First-principles data

When L21 GaNbNi₂ is calculated with RPBE, the formation energy is -0.3 eV/atom.
We ran r2SCAN-L on 1T-PtS₂ and found that its calculated E_gap is 1.1 eV. In experiments on PtS2 (P-3m1), the band gap is 0.95 eV.
When monoclinic Hg₃Se₂Br₂ (C2/m) (structure relaxed with r2SCAN+rVV10) is calculated with HISS, the calculated E_gap is 2.7 eV. Experimentally, it has a band gap of 2.22 eV (direct).
When orthorhombic Lu₇CsS₁₁ (Cmce) is calculated with PBE+D3, the calculated direct gap E_g^dir is 1.87 eV.
When triclinic CuCsS₆ (P-1) is calculated with LDA, the formation energy is -0.4 eV/atom.
When orthorhombic FeLa₄Sb₂Se₁₀ (Pbcm) is calculated with r2SCAN+D3 (remark: D3 may have made this false), the a is 15.605 Å, the b lattice parameter is 7.924 Å and the c is 13.844 Å. In experiments on FeLa4Sb2Se10 (Pbcm), a = 15.596, b = 7.869, c = 13.96 Å (293 K, diffraction, on the paper's own axes).
We ran HSE06+D3 on monoclinic K₂SiO₃ (P2₁/c) and found that its calculated E_gap is 5.8 eV.
When fluorite ThO₂ (r2SCAN-optimized structure) is calculated with r2SCAN0, the calculated E_gap is 7.2 eV. Measurements on it find a band gap of 5.75 eV.
When hexagonal InYO₃ (P6₃cm) is calculated with RPBE, the high-frequency dielectric constant is 4.44.
We ran revPBE on α-Ca and found that its a is 5.601 Å. In the lab, it shows a = 5.59 Å (fcc, 298 K).
When zircon-type VGdO₄ is calculated with HSE06+D3, the modulus of elasticity in shear (isotropic) is 50.1 GPa, the E_iso is 134 GPa, the orientation-averaged Poisson's ratio is 0.341, the single-crystal elastic constant C11 is 257 GPa, the single-crystal elastic constant C12 is 47.0 GPa and the single-crystal elastic constant C13 is 88.0 GPa.
We ran revTPSS on B2 CoTi (Pm-3m) and found that its V/N is 13 Å^3/atom.
We ran LDA on GaBr3 (P21/c) and found that its V/N is 29 Å^3/atom. Experiment gives it a volume of 32.76 Å³/atom (diffraction).
When hexagonal TaPbSe₂ (P-6m2) is calculated with HSE06, corrected for spin-orbit coupling, the formation energy is -0.8 eV/atom.
When monoclinic SmK₃As₂S₈ (C2/c) is calculated with r2SCAN+D3, the V/N is 27 Å^3/atom. As measured, it has a volume of 27.49 Å³/atom (220 K, diffraction).
When hexagonal ZnCaOS (P6₃mc) is calculated with r2SCANh, the V/N is 17 Å^3/atom.